Computed values

Calculations on stannite SnCdCu2S4 (space group I-42m) with DFT (PBEsol) yield a temperature of fusion (T_fus) of 901.1 K. Experimentally, SnCdCu2S4 (I-42m) has a melting point of 905 °C (incongruent). Calculations on matlockite (PbFCl) (space group P4/nmm) with r2SCAN meta-GGA yield a temperature of fusion (T_fus) of 774.8 K. In experiments on it, the melting point is 874 K. With r2SCAN meta-GGA, we obtain for zinc-blende CdTe (space group F-43m) a temperature of fusion (T_fus) of 1270 K. As measured, it has a melting point of 1091 °C (ZnS type). Calculations on rock-salt KCl (space group Fm-3m) (4 GPa) with r2SCAN meta-GGA yield a temperature of fusion (T_fus) of 1297 K. Experimentally, KCl (Fm-3m) at ambient pressure has a melting point of 1044 K (CRC Handbook value). Calculations on stannite-type SnCdCu2Se4 with DFT (PBEsol) yield a temperature of fusion (T_fus) of 743.6 K. Measurements on it find a melting point of 1055 K (tetragonal, incongruent). With r2SCAN meta-GGA, we obtain for chalcopyrite GaLiTe2 a temperature of fusion (T_fus) of 912.3 K. As measured, it has a melting point of 940 K (conventional and high-speed thermal analysis with static tensimetry). With DFT (PBEsol), we obtain for stannite SnHgCu2S4 a temperature of fusion (T_fus) of 850.2 K. In experiments on it, the melting point is 1122 K (polycrystal, DTA). With r2SCAN meta-GGA, we obtain for antifluorite Mg2Ge (space group Fm-3m) a temperature of fusion (T_fus) of 1485 K, a ν_H of 0.160, a longitudinal acoustic velocity (polycrystalline average) of 6.281 km s⁻¹, a speed of sound (shear waves, polycrystal) of 3.998 km s⁻¹ and an elastic-constant Debye temperature T_D of 471.7 K. When it is measured, the melting point is 1388 K and the Debye temperature is 492 K (single crystal, from elastic constants). With r2SCAN meta-GGA, we obtain for beta-CsCl a temperature of fusion (T_fus) of 821.0 K. In the lab, it shows a melting point of 918 K (NaCl type). Calculations on rock-salt LiBr (space group Fm-3m) with r2SCAN meta-GGA yield a temperature of fusion (T_fus) of 697.2 K. Measurements on it find a melting point of 825 K (cubic). Calculations on B1 MgO with r2SCAN meta-GGA yield a temperature of fusion (T_fus) of 3151 K. Experimentally, it has a melting point of 3075 K. With r2SCAN meta-GGA, we obtain for B2 CsI (3 GPa) a temperature of fusion (T_fus) of 1775 K. In experiments on CsI (Pm-3m), the melting point is 894 K (single crystal, undoped). Calculations on CsCl-type CsBr (space group Pm-3m) (2 GPa) with r2SCAN meta-GGA yield a temperature of fusion (T_fus) of 1500 K. As measured, CsBr (simple cubic, Pm-3m) at ambient pressure has a melting point of 636 °C. Calculations on rock-salt SrO (space group Fm-3m) (4 GPa) with r2SCAN meta-GGA yield a temperature of fusion (T_fus) of 3195 K. Experiment gives SrO (Fm-3m) at ambient pressure a melting point of 2804 K (handbook value). Calculations on CoB (space group Pnma) (at 5 GPa) with r2SCAN meta-GGA yield a temperature of fusion (T_fus) of 1924 K. As measured, CoB (orthorhombic, Pnma) at ambient pressure has a melting point of 1460 °C, or 1733 K. With r2SCAN meta-GGA, we obtain for B1 RbI a temperature of fusion (T_fus) of 810.5 K. Experiment gives it a melting point of 642 °C (phase diagram study). Calculations on zinc-blende CdSe with r2SCAN meta-GGA yield a temperature of fusion (T_fus) of 1397 K, a ν_H of 0.366, a longitudinal acoustic velocity (polycrystalline average) of 3.633 km s⁻¹, a speed of sound (shear waves, polycrystal) of 1.669 km s⁻¹ and an elastic-constant Debye temperature T_D of 182.4 K. In experiments on CdSe (P63mc), the Poisson's ratio is 0.38 (polycrystal, 295 K, from pulse-echo speeds of sound), the longitudinal speed of sound is 3.57 km/s (single crystal, low temperature, resonant Brillouin scattering), the transverse speed of sound is 1.54 km/s (300 K) and the Debye temperature is 181 K. In experiments on CdSe (wurtzite, P63mc), the melting point is 1240 °C. Calculations on cubic ZnSe with r2SCAN meta-GGA yield a temperature of fusion (T_fus) of 1626 K, a Hill shear modulus of 30.80 GPa, a Young's modulus E in the Hill approximation of 79.94 GPa, a stiffness matrix element C11 of 91.27 GPa and a stiffness matrix element C12 of 53.14 GPa. When ZnSe (F-43m) is measured, the melting point is 1520 °C, the shear modulus is 28.9 GPa (polycrystal, ultrasonic pulse-echo overlap), the Young's modulus is 71 GPa (polycrystal), the C11 is 81 GPa (cubic ZnS structure) and the C12 is 50.6 GPa (zinc blende). With r2SCAN meta-GGA, we obtain for rock-salt BaSe a temperature of fusion (T_fus) of 2263 K. Measurements on it find a melting point of 1830 °C, or 2103 K. Calculations on antifluorite K2Te with r2SCAN meta-GGA yield a temperature of fusion (T_fus) of 885.7 K. As measured, it has a melting point of 1193 K (differential thermal analysis). With DFT (PBEsol), we obtain for chalcopyrite AlCuS2 a temperature of fusion (T_fus) of 1302 K. Experimentally, it has a melting point of 1575 K. With r2SCAN meta-GGA, we obtain for NaI (space group Fm-3m) a temperature of fusion (T_fus) of 827.1 K. When it is measured, the melting point is 661 °C (rock-salt). Calculations on rhombohedral Sb (1.5 GPa) with DFT (PBEsol) yield a temperature of fusion (T_fus) of 745.2 K. In the lab, Sb (R-3m) at ambient pressure shows a melting point of 630 °C (rounded to nearest 10 C). Calculations on rutile MgF2 (space group P42/mnm) (10 GPa) with r2SCAN meta-GGA (remark: doubtful) yield a temperature of fusion (T_fus) of 1896 K. As measured, MgF2 (sellaite, P42/mnm) at ambient pressure has a melting point of 1263 °C. Calculations on B20 AlPt (8 GPa) with r2SCAN meta-GGA yield a temperature of fusion (T_fus) of 2059 K. Experiment gives AlPt (P213) at ambient pressure a melting point of 1827 K. With DFT (PBEsol), we obtain for rock-salt SnTe (space group Fm-3m) (at 3 GPa) a temperature of fusion (T_fus) of 976.7 K. In experiments on SnTe (Fm-3m) at ambient pressure, the melting point is 806 °C. With DFT (PBEsol), we obtain for stannite-type CdCu2SiTe4 a temperature of fusion (T_fus) of 698.5 K. In the lab, CdCu2SiTe4 (I-42m) shows a melting point of 657 °C (tetragonal, incongruent). With r2SCAN meta-GGA, we obtain for B1 NaBr a temperature of fusion (T_fus) of 952.5 K. Experimentally, it has a melting point of 1028 K. With r2SCAN meta-GGA, we obtain for rock-salt CaS a temperature of fusion (T_fus) of 2715 K. As measured, it has a melting point of 2798 K (cubic). Calculations on TlBiS2 (space group R-3m) with r2SCAN meta-GGA yield a temperature of fusion (T_fus) of 1019 K. Experiment gives it a melting point of 740 °C. With r2SCAN meta-GGA, we obtain for B1 SrS a temperature of fusion (T_fus) of 2649 K. Experimentally, SrS (Fm-3m) has a melting point of 2227 °C (cubic). With r2SCAN meta-GGA, we obtain for cubic Laves phase Pd2Sr a temperature of fusion (T_fus) of 1516 K, a ν_H of 0.329, a longitudinal acoustic velocity (polycrystalline average) of 4.106 km s⁻¹, a speed of sound (shear waves, polycrystal) of 2.071 km s⁻¹ and an elastic-constant Debye temperature T_D of 253.4 K.